Computed values

CoNi2 in C2/m, -3% uniaxial strain along [010] | PET-OMat-S (machine-learned potential) | volume: 11 Å³ per atom
monoclinic C₇H₄Br₂O in P2₁/m, (010) in-plane biaxial strain of +3% | rVV10 | volume: 13 Å³ per atom; vs expt.: unstrained C7H4Br2O (P21/m): volume = 12.96 Å³/atom (123 K, diffraction)
orthorhombic CaTiO₃ in Pnma | PBEsol | volume: 11 Å³ per atom; vs expt.: volume = 11.18 Å³/atom (diffraction)
Mo2VSi2 in P4/mbm, -1.2% biaxial strain in the (001) plane | PBEsol | volume: 14 Å³ per atom